Calculated properties

crystal; space group; case; theory; remark; result; experimental value
Sc3Al2N5; I4/mmm, no. 139; -; PBEsol; -; formation energy -1.67 eV/atom; -
MoCoSi4; R-3m, no. 166; at 1.5 GPa; optB88-vdW; -; density of states within about 0.2 eV of the Fermi level 0.426 states/eV per atom; -
As2PCl; P3m1; -; HSE06; -; calculated band gap 0.00 eV; -
Na6SiSe; P-6m2; -; MACE-MPA-0 (machine-learned potential); -; formation energy -0.30 eV/atom; -
AsSe; Fm-3m; on the lattice of AsTe; MACE-MPA-0 (machine-learned potential); -; bulk modulus 30 GPa; -
BaSrHfZrO6; F-43m, no. 216; on the lattice of BaSrHfTiO6; r2SCAN; -; "mean distance to the nearest neighbour 2.188 Å; mean distance from the Zr site to its 6 nearest neighbours 2.030 Å"; -
antiperovskite Co3SnC; -; +2.4% biaxial strain in the (001) plane; WC; -; "density of states within about 0.2 eV of the Fermi level 0.809 states/eV per atom; spin polarisation near the Fermi level -18.37 %; largest spin moment on one atom 0.616 μB; energy relative to the unstrained cell 15.56 meV/atom; mean in-plane stress, positive in tension 9.212 GPa"; -
LiNbO3-type MnTiO3; -; +1.5% biaxial strain in the (0001) plane; r2SCAN; -; volume 10.9 Å³/atom; unstrained MnTiO3 (R-3): volume 10.89 Å³/atom (diffraction)
tetragonal GeO2; -; -; LDA (VWN); -; calculated smallest direct gap 1.103 eV; band gap 4.68 eV (rutile)
Co3NiFe4; Im-3m, no. 229; -3% uniaxial strain along [001]; PBE; -; volume 11.5 Å³/atom; -
14H-SiC; P3m1; +1.5% biaxial strain in the (10-10) plane; PBE; -; "energy relative to the unstrained cell 7.579 meV/atom; mean in-plane stress, positive in tension 7.604 GPa"; -
cubic perovskite BaPaO3; -; -; r2SCAN; -; calculated band gap 0.16 eV; -
GdPt2P2; P4/nmm; -; PBE+U; -; magnetic moment 1.42 μB/atom; -
BPO4; P21; at 15 GPa; HSE06@PBE; -; calculated smallest direct gap 9.598 eV; -
ScBiSe2Te; -; nanosheet; HSE06; doubtful; ionization potential 5.30 eV; -
CdFeNiO4; Cmcm, no. 63; -; PBE+U; -; formation energy -1.21 eV/atom; -
Au5Zn; R32, no. 155; -; PET-OMat-S (machine-learned potential); -; volume 17.5 Å³/atom; -
Ti2MoWCN; Imm2; +1% biaxial strain in the (001) plane; optB88-vdW; -; "density of states within about 0.2 eV of the Fermi level 0.854 states/eV per atom; energy relative to the unstrained cell 3.499 meV/atom; mean in-plane stress, positive in tension 4.015 GPa"; -
ZrSiO4; F-43m, no. 216; at 1.5 GPa; MACE-MPA-0 (machine-learned potential); -; volume 23.8 Å³/atom; ZrSiO4 (I41/amd) at ambient pressure: volume 10.93 Å³/atom (diffraction)
Zr4MoC5; R-3m, no. 166; -; r2SCAN; -; density of states within about 0.2 eV of the Fermi level 0.216 states/eV per atom; -
HfZr2O6; C2; -; PBEsol; -; calculated band gap 4.65 eV; -
Bi3AsSe3Te3; R3m; -; PBE+D3(BJ); -; formation energy -0.25 eV/atom; -
MoO3; -; sheet, +0.75% biaxial strain in its plane; PET-OMAD-S (machine-learned potential); -; "energy relative to the unstrained cell 0.967 meV/atom; mean in-plane stress, positive in tension 1.127 N/m"; -
ZnHgSTe; Pmm2, no. 25; -; HSE06; -; calculated smallest direct gap 0.615 eV; -
Tl2ClI; -; nanosheet, +1.5% biaxial strain in its plane; PET-OMAD-S (machine-learned potential); without LO-TO splitting; highest zone-center phonon 149 cm-1; -
TaNbO5; Cm, no. 8; -; r2SCAN; -; "lattice constant a 8.370 Å; lattice constant b 6.813 Å; lattice constant c 5.459 Å; density 4.852 g/cm³; mean distance to the nearest neighbour 1.861 Å; β of the conventional cell 128.9 °"; -
Cu2InGaO4; P-3m1, no. 164; -; PBE; -; volume 12.9 Å³/atom; -
B20 MnSi; P2_13, no. 198; -2.25% biaxial strain in the (001) plane; PBEsol; -; "density 6.371 g/cm³; mean distance to the nearest neighbour 2.239 Å; shortest distance from Mn to its first shell of neighbours 2.239 Å; longest distance from Mn to its first shell of neighbours 2.760 Å; strain normal to the (001) plane 1.418 %"; unstrained MnSi (P213): density 5.9 g/cm³ (288 K)
Ba3SnO4; -; nanosheet; PBEsol; doubtful; ionization potential 3.56 eV; -
GaAlO3; R3m, no. 160; +2% biaxial strain in the (0001) plane; PBE+D4; -; volume 10.1 Å³/atom; -
LaRe3Si2; P6/mmm, no. 191; -; PBEsol; -; volume 17.1 Å³/atom; -
petedunnite (CaZnSi2O6); C2/c, no. 15; +2.25% shear strain between [100] and [010]; PBEsol; -; electron effective mass 0.40 m_e; -